DFT results

[rVV10] zinc tungsten oxide (ZnWO4) (No. 88): formation energy = -2.0 eV atom⁻¹; vs lab value: ZnWO4 (P2/c): formation enthalpy -293 kcal/mol (298 K)
[GGA-PBEsol] zirconium(IV) selenide (ZrSe2) (No. 225): mean Fermi velocity ⟨vF⟩ = 3.434 10⁵ m/s
[PET-OMAD-S (machine-learned potential)] ZrHf2TiSi4 (No. 25): minimum optical phonon frequency ω_min at the Γ point (imaginary modes negative) = -86.03 cm⁻¹
[DFT-LDA] TiSiO4 (Cmmm): theoretical direct gap Eg,dir = 0.997 eV
[WC] NbW (No. 221): N(E) within ~0.2 eV of EF = 0.584 states/eV per atom, mean Fermi velocity ⟨vF⟩ = 8.259 10⁵ m/s, arithmetic mean of the Voigt and Reuss shear moduli = 86.72 GPa, VRH-averaged elastic modulus E = 233.5 GPa, relative energy E_rel (reference: Cmmm structure) = 3.44 meV/atom
[SevenNet-0 (machine-learned potential)] cubic barium metatitanate (No. 221), relaxed from Pmmm: mean atomic volume = 13 A^3/atom; vs lab value: volume 12.89 Å³/atom (diffraction)
[PET-MAD-S 1.6 (machine-learned potential)] Ga2AlAs2Sb (I-4m2), +1% biaxial strain in the (001) plane (remark: without LO-TO splitting): highest Γ-point phonon frequency = 355 cm⁻¹
[GGA-PBE] TiTaSi2 (No. 47): minimum optical phonon frequency ω_min at the Γ point (imaginary modes negative) = -53.23 cm⁻¹
[GGA-PBE] wurtzite indium monoarsenide (No. 186), (0001) in-plane biaxial strain of +1%: mean atomic volume = 30 A^3/atom; vs lab value: unstrained InAs (F-43m): volume 27.79 Å³/atom (diffraction)
[MACE-MPA-0 (machine-learned potential)] CoAuSn8 (No. 21): bulk modulus B = 56 GPa
[optB88-vdW] BiVO2Se2 (No. 65), at the lattice parameters of BiTaO2Se2: N(E) within ~0.2 eV of EF = 0.710 states/eV per atom, spin polarisation of the electronic states near the Fermi level = 37.08 %, largest local magnetic moment (spin contribution) = 0.790 μB
[GGA-PBEsol] Pb2ZrSnO6 (No. 123): effective mass of electrons = 0.28 m₀
[PBE+D3(BJ)] Sb2PI (No. 156): mean atomic volume = 27 A^3/atom
[r²SCAN] WMoO6 (Pmm2): theoretical band-gap energy = 0.4 eV
[Stillinger-Weber (force field)] CdZn4S5 (No. 160), uniaxially strained by +2% along [0001]: E_strain = 2.041 meV/atom, uniaxial tensile stress (negative in compression) = 1.519 GPa
[DFT-LDA] Hf2Zr3O10 (No. 166), 4 GPa: theoretical direct gap Eg,dir = 3.691 eV
[r²SCAN] MgHg4S5 (No. 119): C33 = 67.74 GPa, C44 = 23.73 GPa, Poisson's ratio (Hill) = 0.377, aggregate compressional wave velocity VP = 3.506 km s⁻¹, S-wave velocity of the polycrystalline material = 1.557 km s⁻¹, θD from the mean sound velocity = 178.2 K
[GLLB-SC] Sr2TiSnO6 (I4/m), +3% uniaxial strain along [110]: theoretical band-gap energy = 4.8 eV
[PET-OMAD-S (machine-learned potential)] Cd3ZnSSe3 (Cm), +2% biaxial strain in the (001) plane: mean atomic volume = 26 A^3/atom
[GGA-PBEsol] L10 PtZn (No. 123), (001) in-plane biaxial strain of -1.2%: mean atomic volume = 14 A^3/atom; vs lab value: unstrained PtZn (P4/mmm): volume 14.40 Å³/atom (diffraction)
[DFT-LDA] SnSiGe2 (No. 160), (0001) in-plane biaxial strain of +0.8%: N(E) within ~0.2 eV of EF = 0.059 states/eV per atom, E_strain = 1.287 meV/atom, mean biaxial stress (tension positive) = 1.174 GPa
[AM05] TaAg3 (No. 221), +3% axial strain along [111] at fixed cross-section (remark: doubtful): E_strain = 10.35 meV/atom
[r²SCAN] NiMo (Pm-3m): mean atomic volume = 13 A^3/atom
[GGA-PBEsol] SrGa2HfO6 (Imm2), on the lattice of SrAl2HfO6: theoretical band-gap energy = 3.9 eV
[r²SCAN] BaAl2HfO6 (No. 123), 1.5 GPa: unit-cell parameter a = 3.727 Å, theoretical density = 7.507 g/cm^3, average nearest-neighbor distance ⟨dNN⟩ = 1.986 Å, average Hf-site bond length (12 nearest neighbors) = 2.500 Å
[GGA-PBEsol] Ta2MoGa (No. 225), at the lattice parameters of Ta2MoLi: average nearest-neighbor distance ⟨dNN⟩ = 2.747 Å, average Ga-site bond length (8 nearest neighbors) = 2.747 Å
[GGA-PBE] Ti4CoAl7 (No. 47) (remark: not the ground state): unit-cell parameter a = 3.893 Å, cell length b = 3.981 Å, unit-cell parameter c = 11.94 Å, theoretical density = 3.943 g/cm^3, average nearest-neighbor distance ⟨dNN⟩ = 2.721 Å
[PET-OMAD-S+D3(BJ) (machine-learned potential)] Ga2B3P5 (No. 44), uniaxially strained by +2.4% along [001]: mean atomic volume = 14 A^3/atom
[GGA-PBE] YSc6GaN8 (No. 12): theoretical band-gap energy = 0.3 eV
[r²SCAN] Sn2Si3CGe4 (No. 44): longest C bond length in the first coordination shell = 2.306 Å
[PBEsol+D3] Mg3Cd4SeTe6 (No. 8), (001) in-plane biaxial strain of -1%: E_strain = 0.853 meV/atom, mean biaxial stress (tension positive) = -0.439 GPa
[SevenNet-l3i5 (machine-learned potential)] ZnO (F-43m): mean atomic volume = 12 A^3/atom; vs lab value: ZnO (P63mc): volume 11.80 Å³/atom (diffraction)